crystal; space group; system; experimental value; functional; remark; result
ruthenium(IV) oxide; Fm3̄m; -; RuO2 (tetragonal, P42/mnm): density 6970 kg/m³ (298 K); r2SCAN; -; "density 7.978 g/cm^3; average nearest-neighbor distance 2.080 Å; length of lattice vector a 4.803 Å; shortest interatomic distance involving Ru 2.080 Å"
HfCO₄; Cc; -; -; PBE; -; "density 4.785 g/cm^3; average nearest-neighbor distance 1.596 Å; length of lattice vector a 11.00 Å; unit-cell parameter b 8.547 Å; cell parameter along the c axis 4.026 Å; interaxial angle β in the conventional cell 111.0 deg"
CdHg₃Zn₂Se₆; P3m1; -; -; r2SCAN; -; "density 6.714 g/cm^3; average nearest-neighbor distance 2.565 Å; length of lattice vector a 4.231 Å; cell parameter along the c axis 21.04 Å; average Se-site bond length (4 nearest neighbors) 2.607 Å"
PZT 50/50; P4/mmm; -; -; PBEsol; -; "density 8.176 g/cm^3; average nearest-neighbor distance 2.140 Å; length of lattice vector a 4.055 Å; cell parameter along the c axis 8.024 Å; average Zr-site bond length (6 nearest neighbors) 2.054 Å"
WGe; P6̄m2; -; -; PBEsol; -; "density 13.63 g/cm^3; average nearest-neighbor distance 2.563 Å; length of lattice vector a 3.174 Å; cell parameter along the c axis 3.583 Å; average Ge-site bond length (6 nearest neighbors) 2.563 Å"
Ir₃NiSi₄; R3; -; -; PBEsol; -; "density 12.17 g/cm^3; average nearest-neighbor distance 2.418 Å; length of lattice vector a 6.609 Å; cell parameter along the c axis 8.089 Å; average Ir-site bond length (13 nearest neighbors) 2.691 Å"
TaSnSe₄; P3̄m1; -; -; PBE+D3(BJ); -; "density 7.309 g/cm^3; average nearest-neighbor distance 2.655 Å; length of lattice vector a 3.646 Å; cell parameter along the c axis 12.15 Å; average Ta-site bond length (6 nearest neighbors) 2.631 Å"
manganese(II) selenide; P6₃/mmc; -; MnSe (cubic, Fm-3m): density 5.45 g/cm³ (298 K); LDA; not the ground state; "density 7.219 g/cm^3; average nearest-neighbor distance 2.490 Å; length of lattice vector a 3.591 Å; cell parameter along the c axis 5.517 Å; average Se-site bond length (6 nearest neighbors) 2.490 Å"
indium monosulfide; P6₃mc; -; InS (Pnnm): density 5.18 g/cm³; PBE+D3(BJ); -; "density 4.636 g/cm^3; average nearest-neighbor distance 2.533 Å; length of lattice vector a 3.882 Å; cell parameter along the c axis 32.25 Å; average In-site bond length (4 nearest neighbors) 2.599 Å"
NaYSe₂; R3̄m; -; a = 4.118, c = 20.82 Å (α-NaFeO2 type, hexagonal axes); PBE; -; "density 4.302 g/cm^3; average nearest-neighbor distance 2.924 Å; length of lattice vector a 4.143 Å; cell parameter along the c axis 21.01 Å; average Se-site bond length (6 nearest neighbors) 2.967 Å"
Pd₄S₅F₃; Imm2; at p = 6 GPa; -; PBE; -; "density 5.541 g/cm^3; average nearest-neighbor distance 2.204 Å; minimum first-shell distance around S 2.260 Å; longest S bond length in the first coordination shell 2.931 Å; ΔV/V -19.67 %"
Li₂NbO₂; C2/m; -; -; PBEsol; -; "density 5.219 g/cm^3; average nearest-neighbor distance 1.908 Å; length of lattice vector a 5.101 Å; unit-cell parameter b 2.945 Å; cell parameter along the c axis 5.878 Å; interaxial angle β in the conventional cell 90.07 deg"
Y₄P₂Se₃; P6̄m2; -; -; r2SCAN; -; "density 4.461 g/cm^3; average nearest-neighbor distance 2.811 Å; length of lattice vector a 8.496 Å; cell parameter along the c axis 3.897 Å; average Se-site bond length (4 nearest neighbors) 2.738 Å"
NbTiWSi₆; P2; -; -; r2SCAN; -; "density 6.533 g/cm^3; average nearest-neighbor distance 2.532 Å; length of lattice vector a 4.708 Å; unit-cell parameter b 6.501 Å; cell parameter along the c axis 4.718 Å; interaxial angle β in the conventional cell 119.8 deg"
Li2CO3; C2/c; -; density 2.11 g/cm³ (monoclinic), a = 8.345, b = 4.975, c = 6.16 Å (4 K, neutron powder diffraction, on the paper's own axes); PBE; -; "density 2.261 g/cm^3; average nearest-neighbor distance 1.554 Å; length of lattice vector a 4.872 Å; unit-cell parameter b 8.669 Å; cell parameter along the c axis 5.333 Å; interaxial angle β in the conventional cell 105.5 deg"
HfSi₃O₈; Cmmm; -; -; PBEsol; -; "density 5.952 g/cm^3; average nearest-neighbor distance 1.820 Å; length of lattice vector a 6.057 Å; unit-cell parameter b 6.295 Å; cell parameter along the c axis 5.717 Å; average Hf-site bond length (6 nearest neighbors) 2.030 Å"
ordered Hf₀.₅Zr₀.₅F₄; P2; -; -; PBE+D3(BJ); -; "density 5.637 g/cm^3; average nearest-neighbor distance 2.119 Å; length of lattice vector a 4.986 Å; unit-cell parameter b 4.974 Å; cell parameter along the c axis 5.538 Å; average distance from the F site to its first coordination shell 2.123 Å"
In₂GaAl₃N₆; P3m1; -; -; PBE; -; "density 5.120 g/cm^3; average nearest-neighbor distance 1.949 Å; length of lattice vector a 3.281 Å; cell parameter along the c axis 16.15 Å; average N-site bond length (4 nearest neighbors) 2.016 Å"
niobium monocarbide; F4̄3m; -; NbC (cubic, Fm-3m): density 7.82 g/cm³ (theoretical (fully dense)); PBEsol; -; "density 6.306 g/cm^3; average nearest-neighbor distance 2.078 Å; length of lattice vector a 4.799 Å; average Nb-site bond length (4 nearest neighbors) 2.078 Å"
nickel stannate; R3̄; -; -; r2SCAN; -; "density 6.727 g/cm^3; average nearest-neighbor distance 2.040 Å; length of lattice vector a 5.259 Å; cell parameter along the c axis 13.94 Å; average Ni-site bond length (6 nearest neighbors) 2.095 Å"
L11 NiCu; -; -; -; PBEsol; -; "density 9.432 g/cm^3; average nearest-neighbor distance 2.472 Å; length of lattice vector a 2.472 Å; cell parameter along the c axis 12.20 Å; average Cu-site bond length (12 nearest neighbors) 2.478 Å"
NaHgP; P4/nmm; -; -; PBEsol; -; "density 6.412 g/cm^3; average nearest-neighbor distance 2.785 Å; length of lattice vector a 4.335 Å; cell parameter along the c axis 7.015 Å; average Hg-site bond length (4 nearest neighbors) 2.724 Å"
Pb₂HfTiO₆; Pmm2; -; -; PBEsol; -; "density 9.125 g/cm^3; average nearest-neighbor distance 2.036 Å; length of lattice vector a 4.013 Å; unit-cell parameter b 7.930 Å; average Hf-site bond length (6 nearest neighbors) 2.076 Å"
ordered Zn₀.₅Hg₀.₅Te; P3m1; -; -; PBEsol; -; "density 6.935 g/cm^3; average nearest-neighbor distance 2.685 Å; length of lattice vector a 4.435 Å; cell parameter along the c axis 7.326 Å; average Zn-site bond length (4 nearest neighbors) 2.669 Å"
rutile-type CaBr2; P42/mnm; -; CaBr2 (Pnnm): density 3.35 g/cm³ (298 K); PBE+D3(BJ); -; "density 3.346 g/cm^3; average nearest-neighbor distance 2.882 Å; length of lattice vector a 6.754 Å; cell parameter along the c axis 4.350 Å; shortest interatomic distance involving Ca 2.882 Å"
Mn2Fe3Pt3; Pmm2; -; -; PBEsol; doubtful; "density 14.17 g/cm^3; average nearest-neighbor distance 2.520 Å; length of lattice vector a 2.635 Å; unit-cell parameter b 8.400 Å; cell parameter along the c axis 4.569 Å; average Pt-site bond length (12 nearest neighbors) 2.635 Å"
rock-salt tantalum monocarbide; Fm3̄m; -; density 14.4 g/cm³ (face-centred cubic, theoretical density), a = 4.469 Å (cubic, reaction layer in SiC/Ta/SiC diffusion-bonded joint, X-ray diffraction); LDA; -; "density 14.90 g/cm^3; average nearest-neighbor distance 2.207 Å; length of lattice vector a 4.414 Å; average Ta-site bond length (6 nearest neighbors) 2.207 Å"
monoclinic GaAlO₃; C2/m; -; -; PBEsol; -; "density 4.758 g/cm^3; average nearest-neighbor distance 1.808 Å; length of lattice vector a 12.11 Å; unit-cell parameter b 3.000 Å; cell parameter along the c axis 5.718 Å; interaxial angle β in the conventional cell 103.5 deg"
zinc-blende ZnS; F-43m; -; density 4.09 g/cm³ (sphalerite), a = 5.41 Å (quoted from Landolt-Börnstein); r2SCAN; -; "density 4.162 g/cm^3; average nearest-neighbor distance 2.329 Å; length of lattice vector a 5.378 Å; average Zn-site bond length (4 nearest neighbors) 2.329 Å"
Zr₄Al₂CO; P3̄m1; -; -; PBEsol; -; "density 5.660 g/cm^3; average nearest-neighbor distance 2.437 Å; length of lattice vector a 3.245 Å; cell parameter along the c axis 14.38 Å; average Zr-site bond length (3 nearest neighbors) 2.271 Å"
zinc tin nitride; P6̄m2; -; -; r2SCAN+rVV10; -; "density 6.046 g/cm^3; average nearest-neighbor distance 1.979 Å; length of lattice vector a 3.429 Å; cell parameter along the c axis 5.723 Å; average Sn-site bond length (3 nearest neighbors) 1.979 Å"
elpasolite cesium silver bismuth chloride; -; -; a = 10.751 Å (single crystal, 293 K, single-crystal X-ray diffraction); PBEsol; -; "density 4.338 g/cm^3; average nearest-neighbor distance 2.875 Å; length of lattice vector a 10.68 Å; average Bi-site bond length (6 nearest neighbors) 2.696 Å"